We ran GGA-PBEsol on HfZrO4 in P-4m2 (at 4 GPa) and found that its volume is 10.7 Å³/atom. We ran GFN1-xTB (tight binding) on Ti2CN in R-3m (+1% biaxial strain in the (0001) plane) and found that its energy relative to the unstrained cell is 2.909 meV/atom and its mean in-plane stress, positive in tension is 4.400 GPa. We ran GGA-PBE on hexagonal Ni2In in P63/mmc (at 6 GPa) and found that its volume is 13.5 Å³/atom. Experimentally, Ni2In (P63/mmc) at ambient pressure has a volume of 12.97 Å³/atom (diffraction). When CoCu in C2/m, no. 12 (uniaxial strain ∥ [100]: +1.6%, transverse dimensions constant) is calculated with PET-OMat-S (machine-learned potential), the energy relative to the unstrained cell is 2.363 meV/atom and the uniaxial stress, positive in tension is 4.043 GPa. When Sr₂HfPbO₆ in Fm3̄m, no. 225 is calculated with r²SCAN, the volume is 14.5 Å³/atom. When CoPt₃Ge₂Si₂ in Pm, no. 6 is calculated with vdW-DF-cx, the formation energy is -0.51 eV/atom. We ran PET-OMat-S (machine-learned potential) on W₂MoSi₆ in C222, no. 21 and found that its bulk modulus is 207 GPa. When an isolated sheet of ZrPtS₂Se₂ (+4.5% uniaxial strain along the shortest lattice vector, other dimensions fixed) is calculated with MS2, the hole mass (harmonic mean over directions) is 0.572 m_e, the energy relative to the unstrained cell is 17.92 meV/atom and the uniaxial stress, positive in tension is 3.522 N/m. We ran HSE on an isolated sheet of divanadium pentoxide (uniaxial strain ε_xx = +1.5%, x ∥ shortest lattice vector) and found that its calculated band gap is 3.60 eV. When an isolated sheet of ordered InSe₀.₅S₀.₅ (ε_biax = +2.4% in plane) is calculated with GGA-PBE (remark: doubtful), the ionization energy is 6.12 eV. When TaMoS₄ in Pm, no. 6 is calculated with PBE+D3(BJ), the volume is 17.8 Å³/atom. We ran GGA-PBE on SnSi₅Ge₆ in Cm, no. 8 (+1.2% [100] uniaxial strain) and found that its longest distance from Sn to its first shell of neighbours is 2.660 Å and its mean transverse strain is -0.191 %. When HfZrTiN₃ in P3m1, no. 156 is calculated with PW91 (remark: doubtful: it includes the strain energy of another functional's geometry), the formation energy is -2.00 eV/atom. When a sheet of Bi2Te2Se is calculated with MACE-MPA-0 (machine-learned potential) (remark: without LO-TO splitting), the highest zone-center phonon frequency is 185 cm-1. We ran GGA-PBEsol on lithium nitrate in R3̄c, no. 167 (+1% [112̄0] uniaxial strain) and found that its calculated smallest direct gap is 3.373 eV. We ran PBE0@PBE on ordered W₀.₇₅Mo₀.₂₅O₃ in P4, no. 75 (biaxially strained by -3% in the (100) plane, cell otherwise fixed) and found that its calculated smallest direct gap is 3.082 eV. When B1 argentous fluoride (biaxial ε_∥ = +0.5%, (110) plane) is calculated with AM05, the mean Fermi velocity is 2.113 10⁵ m/s, the energy relative to the unstrained cell is -0.028 meV/atom and the mean in-plane stress, positive in tension is -0.177 GPa. When W₃MoSe₅Te₃ in Pm, no. 6 is calculated with HSE, the calculated smallest direct gap is 1.155 eV. We ran r2SCAN+D3(BJ) on Cd3S2Te in I-4m2 and found that its volume is 27.9 Å³/atom. We ran GGA-PBE on Ga₇AlN₂Sb₆ in R3m, no. 160 and found that its volume is 25.2 Å³/atom. We ran SevenNet-l3i5 (machine-learned potential) on L12 FeNi₃ and found that its bulk modulus is 197 GPa. We ran GGA-PBE on In2GaAlN4 in P3m1 (at 12 GPa) and found that its calculated smallest direct gap is 0.752 eV. When K3TaNb2O9 in P4mm is calculated with GGA-PBEsol, the mean electron effective mass is 0.40 m_e. We ran HSE03 on BaGeMoO₆ in P312, no. 149 and found that its calculated smallest direct gap is 2.702 eV.